Computed values

ZnCdMg2Se4 [No. 121] was studied in DFT-r2SCAN, where its E_f equals -1.13 eV/atom.
Within rVV10, C4H4GaI3N2 [No. 2] (under biaxial strain of -1.2% in the (010) plane) is found to have a strain energy Es of 0.471 meV per atom and a mean in-plane normal stress in the tension-positive convention of -0.343 GPa.
MnScGe [No. 139] was studied in DFT-PBEsol, where its calculated energy gap equals 0.00 eV.
GdKSSe [No. 160] was studied in DFT-PBEsol, where its net magnetization equals 1.75 μB per atom.
KAuCl4 (potassium tetrachloroaurate) [No. 15] (lattice fixed to that of RbAuCl4) was studied in TPSSh, where its calculated direct gap Eg,dir equals 2.912 eV.
wurtzite cadmium oxide [No. 186] (starting from the wurtzite structure) was studied in DFT-HSE06, where its calculated energy gap equals 1.11 eV. In experiments on CdO (Fm-3m), the optical gap is 2.5 eV.
Al6GaP7 [No. 160] was studied in DFT-r2SCAN, where its me* equals 0.33 m_0.
AuAgNa2Te2 [No. 187] was studied in DFT-r2SCAN, where its lattice parameter along the a axis equals 4.702 Å, its unit-cell edge length c equals 8.331 Å, its density equals 6.308 g/cm3 and its average nearest-neighbor distance equals 2.950 Å.
Within r2SCAN+D3(BJ), TiSSe [No. 8] is found to have an E_f of -1.29 eV/atom.
AgCo3Fe [No. 63] was studied in DFT-HSE06, where its average DOS within approximately ±0.2 eV of the Fermi level equals 0.313 states/eV per atom, its degree of spin polarisation around EF equals -37.35 % and its maximum site-projected spin moment equals 3.297 Bohr magnetons.
Within DFT-HSE06, CoMnF6 [No. 148] (remark: not the ground state; doubtful) is found to have a mh* (harmonic average over directions) of 6.884 m_0.
Within DFT-r2SCAN, P4N6O [No. 58] is found to have a calculated energy gap of 5.11 eV.
Within DFT (LDA), Nb3S2Te4 [No. 156] (at 4.5 GPa) is found to have an average DOS within approximately ±0.2 eV of the Fermi level of 0.980 states/eV per atom.
WAg2Br6 [No. 148] was studied in r2SCAN+rVV10, where its R at 589 nm equals 18.67 %, its refractive index n (λ = 589 nm) equals 2.237, its imaginary part of the refractive index at 589 nm equals 0.724, its refractive index n (λ = 193 nm) equals 2.300 and its imaginary part of the refractive index at 193 nm equals 0.873.
Within r2SCAN+D3(BJ), C11H7N [No. 4] (under biaxial strain of +1.5% in the (001) plane) is found to have a volume per atom of 10.1 A^3/atom. In experiments on unstrained C11H7N (P21), the volume is 10.20 Å³/atom (100 K, diffraction).
AuNi2Fe [No. 166] (under biaxial strain of -1.5% in the (0001) plane) was studied in PBEsol+DMFT, where its calculated energy gap equals 0.00 eV.